formula	space group	case	method	remark	result	experimental value
LaV2CoIr	Cmcm	keeping the LaTi2CoIr lattice	DFT (r2SCAN)	-	average distance from each atom to its closest neighbor 2.572 angstrom; mean distance between the vanadium site and the 4 closest atoms 2.431 angstrom	-
Ni3Se4O2	R3	-	optB88-vdW	doubtful: it includes the strain energy of another functional's geometry	excess enthalpy over a mechanical mixture of P-3m1 NiO2 and P-3m1 NiSe2 188.1 meV atom⁻¹	-
RbCdAs	P4/nmm	keeping the KCdAs lattice	r²SCANh	-	calculated band gap Eg 1.20 eV	-
Cs2TeBr3Cl3	Cm	-	hybrid DFT (HSE06)	-	calculated band gap Eg 3.01 eV	-
CoSn2	I4/mcm	uniaxial strain ε = -1.2% along [100]	DFT (r2SCAN)	-	DOS within ~0.2 eV of EF 0.450 states/eV per atom; energy difference ΔE with respect to the unstrained lattice 1.707 meV atom⁻¹; uniaxial normal stress (compression negative) -2.463 GPa	-
WAlO4	Cmmm	biaxially strained by +2% in the (001) plane	DFT-LDA	-	cell volume per atom 10.0 A^3/atom	unstrained WAlO4 (C2/m): volume = 9.78 Å³/atom (diffraction)
Sr2CdO3	Imm2	biaxially strained by +0.8% in the (001) plane	WC	-	calculated band gap Eg 1.47 eV	-
CsTlCu2Br3Cl	P1	biaxially strained by -1.2% in the (001) plane	DD-RSH-CAM+SOC	-	calculated minimum direct energy gap 4.980 eV	-
CuHfSn	P63mc	-	DFT (r2SCAN)	-	calculated band gap Eg 0.00 eV	-
YCu3Ge	P4mm	keeping the YPt3Ge lattice	DFT (r2SCAN)	-	average distance from each atom to its closest neighbor 2.657 angstrom; average distance from the Cu site to the atoms in its nearest-neighbour shell 2.844 angstrom	-
VMnAl	I4mm	-	MACE-MPA-0 (machine-learned potential)	-	Hill-averaged shear modulus GH 95.92 GPa; VRH-averaged elastic modulus E 240.7 GPa; elastic constant C11 287.1 GPa; elastic constant C12 107.2 GPa; elastic constant C13 104.5 GPa; elastic constant C33 264.8 GPa	-
Zr2AgAl3	R-3m	-	r²SCAN+SOC	-	formation energy per atom -0.50 eV atom⁻¹	-
Y2Si	Cmcm	-	SevenNet-l3i5 (machine-learned potential)	-	formation energy per atom -0.56 eV atom⁻¹	-
LaRhAu2	I4/mmm	-	DFT-LDA	-	DOS within ~0.2 eV of EF 0.195 states/eV per atom; average Fermi velocity 6.546 10⁵ m/s	-
HfPd5Al	P4/mmm	-	SevenNet-0 (machine-learned potential)	-	lowest optical phonon frequency at Γ (imaginary shown as negative) 83.93 1/cm	-
Hf3ZrCN3	Pm-3m	biaxially strained by +0.8% in the (110) plane	hybrid DFT (HSE06)	-	calculated band gap Eg 0.00 eV	-